Simulation summary

When LiCa6Mg4ScS12 (space group C2) is calculated with r2SCAN+rVV10, the net spin moment is 0.00 μB/atom. When Ti6In2Al2N3 (space group R-3m) is calculated with DFT-r2SCAN, the volumetric mass density is 5.49 g/cc, the E$_{coh}$ is 5.31 eV/atom and the density of states at the Fermi energy is 0.387 per eV per atom. We ran DFT-r2SCAN on AlPt$_{2}$Ti$_{2}$Sb (space group I-42d) and found that its volumetric mass density is 9.33 g/cc, its signed distance to the hull of all other phases (positive above) is -79 meV per atom and its E$_{coh}$ is 5.48 eV/atom. When Cs2Au (space group P63/mmc) is calculated with r2SCAN+rVV10 (remark: the magnetic order is undecided), the max. atomic moment is 0.02 μB, the saturation magnetic polarisation J$_{s}$ is 0.03 T and the absolute spin polarisation at the Fermi level is 20 %. When Sc2Mo3O12 (space group Pbcn) is calculated with DFT-HSE06, the computed energy band gap is 5.14 eV. We ran DFT-r2SCAN on W$_{3}$Ta$_{3}$Cs$_{2}$Te$_{4}$S$_{8}$ (space group Pmm2) and found that its incompressibility is 33 GPa. We ran DFT-r2SCAN on ordered GaSb$_{0.125}$As$_{0.875}$ (space group F-43m) and found that its incompressibility is 69 GPa. We ran vdW-DF3-opt2 on AlGeTe (space group P6$_{3}$mc) and found that its E$_{f}$ is -0.28 eV/atom. When KNaCaTaAs3 (space group Pnma) is calculated with a learned potential, on slabs that it relaxed and DFT didn't, the area-weighted surface energy of the Wulff shape (MLIP-relaxed slabs, no DFT relaxation) is 0.56 J/m^2, the fractional contribution of the dominant facet family to the Wulff surface area, using MLFF-relaxed rather than DFT-relaxed slabs is 27 %, the flatness of the Wulff polyhedron based on surface slabs relaxed only with a machine-learned force field is 1.77, the elongation of the Wulff construction from slabs optimized with a machine learning interatomic potential but not with DFT is 1.18 and the sphericity of the equilibrium crystal shape from slabs relaxed with a machine-learning potential rather than DFT is 0.88. As measured, Zr3N4 (phase not stated) has a density of 5.9 g/cm³. When Zr3N4 (space group C2/c) is calculated with DFT-r2SCAN, the volumetric mass density is 5.75 g/cc, the signed distance to the hull of all other phases (positive above) is 62 meV per atom and the E$_{coh}$ is 6.92 eV/atom. We ran DFT-r2SCAN on Ru$_{2}$MgHo$_{2}$Si$_{3}$ (space group Cmcm) and found that its shear modulus μ is 58 GPa and its Young's modulus E is 148 GPa. We ran r2SCAN+U on clinopyroxene CrNaGe$_{2}$O$_{6}$ (remark: the magnetic order is undecided) and found that its net spin moment is 0.30 μB/atom. When Ni$_{4}$YB (space group P6/mmm) (treated as non-magnetic) is calculated with DFT-r2SCAN, the average volume per atom is 12.2 Å^3/atom. We ran DFT-PBEsol on Os$_{2}$HfSc (space group Fm-3m) and found that its average volume per atom is 16.4 Å^3/atom. We ran the study of adsorption in HSE06 (starting from r2SCAN's structures) on the (100) face of monoclinic MnC2O4·2H2O and found that its energy of adsorption of CO from the Heyd–Scuseria–Ernzerhof (HSE06) functional is -0.09 eV. We ran DFT-HSE06 on Ga$_{4}$Mg$_{15}$O$_{21}$ (space group Cm) and found that its average volume per atom is 9.7 Å^3/atom. When Ni$_{2}$ZrY (space group Amm2) is calculated with DFT-PBEsol, the average volume per atom is 17.6 Å^3/atom. When hexagonal InGaO3 (space group P63/mmc) is calculated with derived from a search for surface states (r2SCAN), the fraction of the bulk semilocal band gap retained at the surface is 67 %. We ran DFT-r2SCAN on Pt$_{4}$Sc (space group P4/m) and found that its weighted surface energy of the Wulff shape is 1.90 J/m^2, its flatness of the minimum-surface-energy crystal shape is 1, its elongation of the Wulff polyhedron is 1, its sphericity of the Wulff shape is 0.93 and its formation energy ΔE$_{f}$ for a 5 nm crystallite is -0.642 eV/atom. We ran r2SCAN+rVV10 on Nb$_{2}$SrSe$_{4}$ (space group Cmm2) and found that its E$_{f}$ is -1.41 eV/atom. When Ge$_{2}$SiO$_{6}$ (space group Ibam) is calculated with DFT-HSE06, the computed energy band gap is 5.91 eV. We ran DFT-r2SCAN on Sn$_{3}$NiCo$_{2}$ (space group P6/mmm) and found that its max. atomic moment is 1.13 μB, its saturation magnetic polarisation J$_{s}$ is 0.00 T, its absolute spin polarisation at the Fermi level is 0.00 % and its min(E$_{non}$-FM) − E$_{FM}$ is -6 meV per magnetic atom. We ran r2SCAN+D4 on V2O5 (space group I4/m) and found that its shear modulus μ is 30 GPa and its Young's modulus E is 75 GPa. When Zn$_{5}$O$_{2}$F$_{6}$ (space group P4$_{3}$32) is calculated with DFT-HSE06, the computed E$_{g}$ (direct) is 4.05 eV, the volumetric mass density is 4.77 g/cc and the signed distance to the hull of all other phases (positive above) is 49 meV per atom. We ran G0W0@r2SCAN (with r2SCAN's spin-orbit coupling added) on BiSbO2S (space group C2/m) and found that its computed direct bandgap E$_{g}$,dir (G0W0 with SOC) is 2.33 eV and its computed direct QP gap minus fundamental QP gap (G_0W_0, SOC included) is 0.00 eV. When neutral V$_{\mathrm{N}}$ in Zr$_{6}$ScMgLi$_{13}$N$_{14}$ (space group P3) (N-rich growth conditions) is calculated with DFT-r2SCAN, the formation energy is 4.34 eV. We ran DFT-r2SCAN on CdPbTeO$_{6}$ (space group P-31c) and found that its signed distance to the hull of all other phases (positive above) is 20 meV per atom. We ran DFT-r2SCAN on CdBeSe2 (space group Pna21) and found that its electronic dielectric permittivity ε$_{el}$ (r2SCAN meta-GGA) is 6.07. We ran DFT-r2SCAN on a Hf$_{6}$C$_{5}$O(131) slab (space group C2/m) and found that its r2SCAN E$_{ads}$(CH$_{4}$, molecular) is -0.15 eV. We ran DFT-r2SCAN on Ni5Tl2Ga (space group I4/mmm) and found that its volumetric mass density is 10.17 g/cc, its E$_{coh}$ is 3.73 eV/atom and its density of states at the Fermi energy is 0.553 per eV per atom. In the lab, IrSrO3 (Pnma) shows a band gap of 0 eV (a metal, no gap). When IrSrO$_{3}$ (space group P6$_{3}$22) is calculated with DFT-HSE06, the computed energy band gap is 0.00 eV. When an Al$_{2}$VTi(112) slab (space group I4/mmm) is calculated with DFT-PBEsol, the surface energy γ is 1.95 J/m^2.